Calculations on thiourea phase V (CH4N2S) with r2SCAN+D3(BJ) yield a lattice parameter b of 8.436 Å, a length of lattice vector c of 5.369 Å, a volumetric mass density of 1.512 g/cm^3, a ⟨dNN⟩ of 1.141 Å, a minimum distance from N to its nearest neighbors of 1.012 Å and a longest N bond length in the first coordination shell of 1.018 Å. In experiments on it, a = 7.657, b = 8.588, c = 5.485 Å (diffraction, on the paper's own axes).
With GGA-PBEsol, we obtain for FeB (iron monoboride) (space group Cmcm, No. 63) (+1.5% [010] uniaxial strain) a lattice parameter b of 7.507 Å, a length of lattice vector c of 2.935 Å, a volumetric mass density of 7.098 g/cm^3, a ⟨dNN⟩ of 1.960 Å, a minimum distance from B to its nearest neighbors of 1.815 Å and a longest B bond length in the first coordination shell of 1.815 Å. Experiment gives FeB (Cmcm) a = 2.951, b = 7.564, c = 2.953 Å (powder, X-ray diffraction, on the paper's own axes). Experiment gives unstrained FeB (orthorhombic, Pnma) a density of 6.73 g/cm³.
Calculations on TeS (space group P1, No. 1) with GGA-PBEsol (remark: doubtful) yield a lattice parameter b of 4.161 Å and a minimum distance from S to its nearest neighbors of 2.096 Å.
Calculations on C12H4N4S3 (space group Pna21, No. 33) with r2SCAN+D3(BJ) yield a lattice parameter b of 18.86 Å, a length of lattice vector c of 8.303 Å, a volumetric mass density of 1.777 g/cm^3, a ⟨dNN⟩ of 1.303 Å, a minimum distance from S to its nearest neighbors of 1.610 Å and a longest S bond length in the first coordination shell of 1.726 Å. Experimentally, it has a = 7.227, b = 18.902, c = 8.36 Å (173 K, diffraction, on the paper's own axes).
Calculations on RbVOCl4 (space group C2) with r2SCAN+D3(BJ) (remark: doubtful: two programs disagree under rev-vdW-DF2) yield a lattice parameter b of 4.640 Å and a length of lattice vector c of 6.924 Å.
Calculations on PdGa2F8 (space group C2/m, No. 12) with rev-vdW-DF2 (remark: doubtful) yield a lattice parameter b of 5.278 Å and a length of lattice vector c of 4.855 Å.
Calculations on N (nitrogen) (space group C2/m, No. 12) (pressurized to 1.5 GPa) with HSE06+D3 yield a lattice parameter b of 4.623 Å, a length of lattice vector c of 3.423 Å, a volumetric mass density of 1.334 g/cm^3, a ⟨dNN⟩ of 1.101 Å, a minimum distance from N to its nearest neighbors of 1.101 Å and a longest N bond length in the first coordination shell of 1.101 Å. Experimentally, N2 (solid, Pa-3) at ambient pressure has a density of 1.03 g/cm³ (corrected to 0 K).
Calculations on KSiO2H (space group Cmcm) with r²SCAN (remark: doubtful) yield a lattice parameter b of 9.445 Å.